Simulation summary

Within rVV10, face-centered cubic Ar (pressurized to 4 GPa) (remark: doubtful) is found to have a m_h* (harmonic average over directions) of 1.480 m0.

Within evGW0@r²SCAN, CuNbO3 [#148] is found to have a calculated bandgap energy of 1.88 eV. Experiment gives CuNbO3 (C2/m) a band gap of 1.89 eV (powder, diffuse reflectance).

BaTiV2O8 [#164] was studied in r2SCAN, where its effective mass of electrons equals 1.09 m0.

Within HSE06, PuPt [#221] is found to have a magnetic moment of 2.81 μB per atom. Experiment gives PuPt (CrB type, Cmcm) a saturation moment per atom of 0.1 μB (approximate, magnetization).

Within LAK, VZnGa2 [#119] ([001] axis strained uniaxially by +2.4%) is found to have a N(E) within ~0.2 eV of E_F of 0.396 states/eV per atom and a mean Fermi velocity ⟨v_F⟩ of 4.545 10⁵ m/s.

Ta2W3Co4 [P-3m1] was studied in LDA (remark: doubtful: it includes the strain energy of another functional's geometry), where its ΔH_f equals 0.14 eV per atom.

Within r2SCAN, Sr3Ta2TiO9 [P-3m1] (-0.8% uniaxial strain along [11-20]) is found to have a V/N of 12.7 Å3/atom.

FeSi2 [#191] was studied in HISS, where its N(E) within ~0.2 eV of E_F equals 0.250 states/eV per atom, its spin polarisation near the Fermi level equals -6.99 %, its largest local spin magnetic moment μ_spin equals 3.238 Bohr magnetons and its relative total energy (Cmce phase taken as zero) equals 292.3 meV atom⁻¹.